Benchmark for In6WO12 (R-3)

### Lattice constant a
| source | value | notes |
|---|---|---|
| PBEsol | 9.512 Å | calculated |
| HSE06 | 9.517 Å | calculated |
| PBE | 9.65 Å | calculated |
| r2SCAN | 9.536 Å | calculated |
| measured | 9.494 Å | - |

### Lattice constant c
| source | value | notes |
|---|---|---|
| HSE06 | 8.95 Å | calculated |
| r2SCAN | 8.972 Å | calculated |
| PBE | 9.065 Å | calculated |
| PBEsol | 8.94 Å | calculated |
| measured | 8.939 Å | diffraction |
| measured | 8.941 Å | rhombohedral, powder, X-ray diffraction |
| measured | 8.952 Å | - |

### Volume
| source | value | notes |
|---|---|---|
| PBE | 12.78 Å³/atom | calculated |
| HSE06 | 12.27 Å³/atom | calculated |
| PBEsol | 12.34 Å³/atom | calculated |
| PET-OMat-S+D3(BJ) (machine-learned potential) | 12.63 Å³/atom | calculated |
| PBEsol+U | 12.36 Å³/atom | calculated |
| SevenNet-l3i5+D3(BJ) (machine-learned potential) | 12.65 Å³/atom | calculated |
| r2SCAN | 12.32 Å³/atom | calculated |
| PET-MAD-S 1.6 (machine-learned potential) | 12.32 Å³/atom | calculated |
| SevenNet-0 (machine-learned potential) | 12.9 Å³/atom | calculated |
| PET-OMAD-S (machine-learned potential) | 12.36 Å³/atom | calculated |
| r2SCAN+rVV10 | 12.21 Å³/atom | calculated |
| PET-OMat-S (machine-learned potential) | 12.86 Å³/atom | calculated |
| HSEsol | 11.98 Å³/atom | calculated |
| r2SCAN+D3(BJ)-ATM | 12.25 Å³/atom | calculated |
| measured | 12.19 Å³/atom | diffraction |